| crystal | symmetry | system | method | computed bandgap energy [eV] | experiment |
|---|---|---|---|---|---|
| LiFe2B2 | I4/mmm | - | DFT-r2SCAN | 0.0 | - |
| CuTa2O6 | P-421m | - | DFT-HSE06 | 3.2 | CuTa2O6 (phase not stated): band gap = 2.4 eV (approximate) |
| InGaAl5P7 | R3m | - | DFT-HSE06 | 1.8 | - |
| SiGe7 | P-4m2 | - | DFT-HSE06 | 0.9 | - |
| In2Al3AsBi4 | R3m | - | HISS | 0.0 | - |
| Ir6Zn3Al2Ga | Cmmm | - | GAM | 0.0 | - |
| AcFeO6I | P312 | - | PBEsol+SOC | 0.5 | - |
| RbKSc2P2O | I4mm | on the lattice of RbKSc2As2O | vdW-DF-C09 | 0.0 | - |
| Fr3HI2 | P-3m1 | - | DFT-HSE06 | 3.5 | - |
| Ba3V2O7 | I4/mmm | ferromagnetic order | DFT (LDA) | 0.0 | - |
| hexagonal diamond Si | P63/mmc | - | GW (G0W0@PBE) | 1.0 | band gap = 1.2 eV (4-layer polytype, optical transmission) |
| CsAuHgS2 | Cmme | - | GW (G0W0@HSE06) | 2.9 | - |